{"compound": "RuSi", "space_group": "F-43m", "method": "DFT (PBE)", "energy relative to the P213 phase [meV/atom]": 922.3}
{"compound": "SrBaHf2O6", "space_group": "P4/mmm", "system": "on the lattice of SrPbHf2O6", "method": "DFT-LDA", "calculated band gap Eg [eV]": 3.56}
{"compound": "ZnO", "space_group": "P4/mmm", "system": "-3% biaxial strain in the (001) plane", "method": "LDA+U", "E_strained − E_unstrained [meV/atom]": 52.81, "average in-plane stress (tensile positive) [GPa]": -21.34}
{"compound": "In4NPAs2", "space_group": "R3m", "system": "-3% uniaxial strain along [0001]", "method": "DFT (PBE)", "average volume per atom [Å^3/atom]": 24.9}
{"compound": "HgCd4S4Se", "space_group": "I-4m2", "method": "HSEsol", "calculated minimum direct energy gap [eV]": 1.603}
{"compound": "WMoS2Se2", "space_group": "Pm", "system": "+2% biaxial strain in the (001) plane", "method": "HSE06 hybrid DFT", "calculated minimum direct energy gap [eV]": 1.698, "observed": "WMoS2Se2 (alloy, P63/mmc): optical gap = 1.74 eV (nanostructure, UV-Vis absorbance)"}
{"compound": "In", "space_group": "R-3m", "method": "MACE-MPA-0 (machine-learned potential)", "remark": "doubtful", "average volume per atom [Å^3/atom]": 27.2, "observed": "In (I4/mmm): volume = 25.49 Å³/atom (diffraction)"}
{"compound": "FeCoMnNi", "space_group": "Pmmm", "system": "+2% uniaxial strain along [100], other dimensions held", "method": "DFT-LDA", "net magnetic moment μ [Bohr magnetons per atom]": 1.02, "observed": "unstrained FeCoMnNi (fcc, Fm-3m): saturation moment per atom = 0.19 μB (as-cast, not at 0 K)"}
{"compound": "InAl3P2As2", "space_group": "Pmm2", "system": "at 1.5 GPa", "method": "r2SCAN meta-GGA", "calculated minimum direct energy gap [eV]": 1.684}
{"compound": "TiSiN", "space_group": "I-4m2", "method": "DFT (PBE)", "ρ × λ parallel to the c axis [10⁻¹⁶ Ω m²]": 13.09}
{"compound": "rock-salt PbSe", "space_group": "Fm-3m", "method": "DFT (PBEsol)", "arithmetic mean of the Voigt and Reuss shear moduli [GPa]": 30.31, "modulus of elasticity (Hill average) [GPa]": 76.56, "elastic tensor component C11 [GPa]": 138.5, "elastic tensor component C12 [GPa]": 11.55, "elastic tensor component C44 [GPa]": 17.55, "observed": "shear modulus = 25.4 GPa, Young's modulus = 64.3 GPa (polycrystal, resonant ultrasound spectroscopy), C11 = 117.8 GPa (cubic, single crystal, 298 K), C12 = 19.7 GPa (rock salt, 77.4 K), C44 = 15.91 GPa (298 K)"}
{"compound": "HgPbSe2", "space_group": "P3m1", "method": "HSEsol", "calculated band gap Eg [eV]": 0.96}
{"compound": "rock-salt SnS", "space_group": "Fm-3m", "method": "r2SCAN+rVV10", "average volume per atom [Å^3/atom]": 24.1, "observed": "volume = 24.39 Å³/atom (diffraction)"}
{"compound": "LuSi2NbO8", "space_group": "I-4m2", "method": "DFT (PBEsol)", "cell parameter a [angstrom]": 6.592, "c [angstrom]": 5.926, "density ρ [g/cc]": 5.829, "avg. NN distance rNN [angstrom]": 1.714, "shortest bond length from O to its first coordination sphere [angstrom]": 1.628, "distance from O to its farthest first-shell neighbor [angstrom]": 1.640}
{"compound": "CaF2-type CoSi2", "system": "-1.5% biaxial strain in the (110) plane", "method": "DFT (PBEsol)", "density ρ [g/cc]": 5.190, "avg. NN distance rNN [angstrom]": 2.277, "shortest bond length from Co to its first coordination sphere [angstrom]": 2.277, "distance from Co to its farthest first-shell neighbor [angstrom]": 2.297, "lattice strain perpendicular to the (110) planes [%]": 1.235, "observed": "unstrained CoSi2 (Fm-3m): density = 4.9 g/cm³ (300 K)"}
{"compound": "WMoGe2Si2", "space_group": "Cm", "method": "AM05", "density of states within about 0.4 eV of the Fermi energy [states/eV per atom]": 0.176}
{"compound": "Ta3Al3C5", "space_group": "P63/mmc", "method": "PET-OMat-S (machine-learned potential)", "elastic tensor component C44 [GPa]": 151.2, "polycrystalline Poisson's ratio ν (Hill average)": 0.246, "longitudinal wave speed cL in a polycrystal [km s⁻¹]": 6.438, "transverse sound velocity vt of the polycrystalline aggregate [km s⁻¹]": 3.735, "elastic Debye temperature θD [K]": 550.1}
{"compound": "ZrTiO4", "space_group": "P21", "system": "+1.5% uniaxial strain along [010]", "method": "DFT-LDA", "distance from Zr to its farthest first-shell neighbor [angstrom]": 2.199, "average strain perpendicular to the loading direction [%]": -0.662}
{"compound": "ZrPtSi2", "space_group": "Pmma", "method": "revPBE", "calculated band gap Eg [eV]": 0.00}
{"compound": "ordered Sn0.25Ge0.75", "space_group": "P3m1", "system": "+0.5% biaxial strain in the (11-20) plane", "method": "DFT-LDA", "density of states within about 0.2 eV of the Fermi energy [states/eV per atom]": 0.092, "E_strained − E_unstrained [meV/atom]": 0.413, "average in-plane stress (tensile positive) [GPa]": 0.667}
{"compound": "In6AlGaP8", "space_group": "Amm2", "method": "DFT (PBE)", "average volume per atom [Å^3/atom]": 20.5}
{"compound": "Ag6InSn", "space_group": "P4/mmm", "system": "-1% biaxial strain in the (100) plane", "method": "PET-OMat-S (machine-learned potential)", "average volume per atom [Å^3/atom]": 19.2}
{"compound": "super-tetragonal BiFeO3", "system": "-1.6% biaxial strain in the (001) plane", "method": "rev-vdW-DF2", "net magnetic moment μ [Bohr magnetons per atom]": 0.00, "observed": "BiFeO3 (perovskite): saturation moment per atom = 0.01 μB (in a saturating field, 5 K, weak ferromagnetism of canted antiferromagnet, epitaxial film, SQUID magnetometry)"}
{"compound": "corundum-type Mg4Ta2O9", "system": "+2.4% biaxial strain in the (11-20) plane", "method": "HSE06@PBE", "calculated minimum direct energy gap [eV]": 6.171}